Computed values

When Ni substituting for Zn in TaZn2Al5 (C2/m) (25% Ni) is calculated with r²SCAN+SOC, the density of states within about 0.4 eV of the Fermi level is 0.332 states/eV per atom.
We ran LDA on F on the O site in orthorhombic RbAgO2 (No. 47) (1 of 16 replaced) and found that its net spin moment of the cell is 1 μB and its largest spin moment on one atom is 0.177 μB.
When La2GaSi3 (Fmmm) is calculated with r2SCAN, the energy of formation is -0.73 eV/atom.
When Ru on the Y site (site 1 of 2) in cubic Y2O3 (No. 206) (1 of 16 replaced) is calculated with HSE06 (remark: doubtful: it includes the strain energy of another functional's geometry), the substitution energy is 7.88 eV.
When the neutral Pd vacancy in orthorhombic La2PdSi3 (No. 69) (periodic cell with 24 atoms) is calculated with r²SCAN+SOC, the density of states within about 0.4 eV of the Fermi level is 0.450 states/eV per atom.
When neutral interstitial Ge in cubic LaPt4Ge12 (No. 204) (periodic cell with 34 atoms) is calculated with r²SCAN+SOC, the density of states within about 0.4 eV of the Fermi level is 0.349 states/eV per atom.
We ran MS1 on a neutral Zn vacancy in NbPd6Zn (P4/mmm) (32-atom cell, from the pure elements) (remark: doubtful: it includes the strain energy of another functional's geometry) and found that its defect formation energy is 2.73 eV.
We ran PBEsol on the neutral Si vacancy (6-fold site) in rhombohedral HfGe3Si2N8 (No. 160) (periodic cell with 28 atoms) (remark: doubtful: the moment doesn't fit the electron count, so bands are partly filled on this k-mesh) and found that its net spin moment of the cell is 1.809 μB and its largest spin moment on one atom is 0.349 μB.
We ran r2SCAN on Al on the Sn site (next to 1 Ag and 5 Sb) in orthorhombic AgSn5Sb4 (No. 69) (1 of 15 replaced) and found that its substitution energy is 0.17 eV.
When trigonal SrSn2Ge2 (11-20) (No. 164) (9.6 Å thick film) is calculated with MS0, the density of states within about 0.2 eV of the Fermi level is 0.525 states/eV per atom.
We ran HSE12s on the (10-11) surface of Mo2Al (P-3m1) (6.6 Å film) and found that its work function is 3.90 eV.
When Sb substituting for S in SO3 (P21/c) (12.5% Sb) is calculated with HSE06+D3, the computed gap between filled and empty levels is 2.372 eV, the net spin moment of the cell is 1 μB and the largest spin moment on one atom is 0.774 μB.
We ran PBEsol on orthorhombic FeCo4Si3 (No. 65) and found that its net moment is 0.21 μB/atom.
We ran r²SCAN+D3(BJ) on a neutral Ta interstitial in TaZrS4 (P2/m) (24-atom cell) and found that its density of states within about 0.4 eV of the Fermi level is 0.471 states/eV per atom.
When Se on the Cl site in orthorhombic LiH2OCl (No. 51) (1 of 8 replaced) is calculated with MS1 (remark: doubtful: it includes the strain energy of another functional's geometry), the substitution energy is 3.07 eV.
When orthorhombic ScTaO4 (No. 65) is calculated with GW (G0W0@HSE06), the computed band gap is 4.57 eV.
We ran PBEsol on rhombohedral Co3PtCu3 (11-20) (No. 160) (5.1 Å thick film) and found that its net moment is 0.79 μB/atom.
In the lab, Rb2TeCl6 (Fm-3m) shows a highest zone-centre phonon of 300 cm⁻¹ (powder, Raman). We ran PET-MAD-S 1.6+D3(BJ) (machine-learned potential) on tetragonal Rb2TeCl6 (No. 87) (remark: without LO-TO splitting) and found that its top optical phonon is 296 cm-1.
Experimentally, Ge0.6Si0.4 (alloy, amorphous) has an optical gap of 1.41 eV (film, hydrogenated alloy). We ran LDA on a neutral Si-on-Ge antisite defect (next to 4 Ge) in tetragonal ordered Ge0.6Si0.4 (No. 141) (periodic cell with 30 atoms) and found that its computed widest gap near the Fermi level is 0.409 eV and its computed gap between filled and empty levels is 0.409 eV.
We ran r2SCAN on tetragonal Fe4Ru8MgInGa2 (No. 139) and found that its computed band gap is 0.00 eV.
We ran HSE06 on orthorhombic SrO2 (0 1 0) (No. 71) (10.9 Å thick film) and found that its surface energy is 0.81 J/m2.
We ran PET-OMat-S (machine-learned potential) on S on the P site in cubic RbK2P (No. 225) (1 of 8 replaced) and found that its substitution energy is -1.33 eV.
We ran SCAN+rVV10 on the neutral Se vacancy in monoclinic TeSe2 (No. 5) (tellurium-rich, 24 atoms/cell) (remark: doubtful: it includes the strain energy of another functional's geometry) and found that its defect formation energy is 1.12 eV.
We ran r2SCAN on the neutral Mo vacancy (site 1 of 4) in cubic Mo15Co (No. 221) (periodic cell with 32 atoms) and found that its mean outward shift of the defect site's first shell of neighbours is -0.024 Å and its largest shift of a host atom is 0.029 Å.